Calculated properties

GGA-PBEsol gives MgCd2ZnSe4 (Amm2) (-1.2% uniaxial strain along [100]) a calculated minimum vertical band gap of 0.932 eV.
GGA-PBE predicts that zinc-blende Si₀.₅Ge₀.₅ (F-43m) (sheared by +3.6% between the [110] and [001] axes) (remark: doubtful) has a total (electronic + ionic) dielectric constant of 15.9.
GGA-PBE gives ZrCrO₂ (P-6) an average volume per atom of 11.7 Å³/atom.
GGA-PBE predicts that RuNi3Si4 (Pm) (+0.5% biaxial strain in the (001) plane) has a longest Si–neighbour distance in the first coordination sphere of 2.648 angstrom and a perpendicular strain ε⊥ along the (001) normal of -0.415 %.
PET-OMAD-S (machine-learned potential) gives Hf2VCN2 (Imm2) (-1.5% biaxial strain in the (010) plane) (remark: not the ground state) a strain energy per atom of 9.328 meV atom⁻¹ and a mean in-plane stress (negative in compression) of -9.726 GPa.
PET-OMat-S (machine-learned potential) gives RuTe₂ (Pa-3) an incompressibility of 113 GPa.
GGA-PBE predicts that LuNaSSe (I4₁md) ([110] axis strained uniaxially by +1.5%) has a total (electronic + ionic) dielectric constant of 24.6.
r²SCAN+rVV10 gives Sr₂ZrTiO₆ (P4/mmm) an average volume per atom of 13.0 Å³/atom.
HSE06+D3(BJ)-ATM predicts that ordered In₂S₁.₅Se₁.₅ (P2/m) (biaxial ε∥ = +1.5%, (001) plane) has a calculated VBM–CBM gap of 0.83 eV.
GGA-PBEsol gives ThSi₂ (Fm-3m) (remark: doubtful) an average vF of 6.915 10⁵ m/s.
PET-OMAD-S (machine-learned potential) predicts that ordered In₀.₅Al₀.₅N (Cm) has an average volume per atom of 12.8 Å³/atom.
GGA-PBE gives Zn2SnGeO6 (R3) (+1% biaxial strain in the (0001) plane) an average volume per atom of 10.9 Å³/atom.
SevenNet-l3i5 (machine-learned potential) predicts that Sc₂Zn₃Sb₄ (P-43m) (at 1 GPa) has an average volume per atom of 29.0 Å³/atom.
PBE+D3(BJ) predicts that ordered AlSe₀.₅S₀.₅ (R3m) has a harmonic mean of the directional hole effective masses of 0.514 m_e.
GGA-PBE predicts that In6P5As (P3m1) has an a-axis length of 4.231 angstrom, a c-axis length of 20.85 angstrom, a crystal density of 4.719 g cm⁻³ and a mean nearest-neighbor separation of 2.590 angstrom.
r²SCAN+D4 gives beta-LiAg (Pm-3m) ([110] axis strained uniaxially by -2%) a calculated VBM–CBM gap of 0.00 eV.
SCAN gives HgMnTe₂ (P-4m2) (biaxial ε∥ = +1.5%, (001) plane) a calculated VBM–CBM gap of 0.75 eV.
PET-OMAD-S (machine-learned potential) gives TiSiC₂ (P3m1) a frequency of the lowest Γ-point optical mode (negative values denote imaginary frequencies) of 55.83 1/cm.
r²SCAN predicts that MgZn4CuO6 (P3m1) (on the lattice of MgZn4CdO6) has an electronic density of states near the Fermi level (within about 0.4 eV) of 0.177 states/eV per atom, a degree of spin polarisation around EF of -81.61 % and a maximum local spin moment of 0.631 μ_B.
GGA-PBE predicts that LaNdCuO4 (I4mm) (-2.4% uniaxial strain along [110]) has an a-axis length of 3.948 angstrom, a c-axis length of 12.37 angstrom, a crystal density of 7.077 g cm⁻³, a mean nearest-neighbor separation of 2.180 angstrom, a shortest Cu–neighbor distance in the first coordination shell of 1.974 angstrom and a longest Cu–neighbour distance in the first coordination sphere of 1.974 angstrom.
PET-OMAD-S (machine-learned potential) predicts that W₃MoGe₃Si₅ (P4mm) has a formation energy per atom of -0.32 eV atom⁻¹.
Measurements on TaN (P6/mmm) find a volume of 11.31 Å³/atom (diffraction). GGA-PBEsol predicts that delta-TaN has an average volume per atom of 10.5 Å³/atom.
GGA-PBE gives a sheet of HfTaTe4 an electronic density of states near the Fermi level (within about 0.2 eV) of 0.494 states/eV per atom.
GGA-PBE predicts that HfC (P6₃mc) has a calculated VBM–CBM gap of 0.60 eV.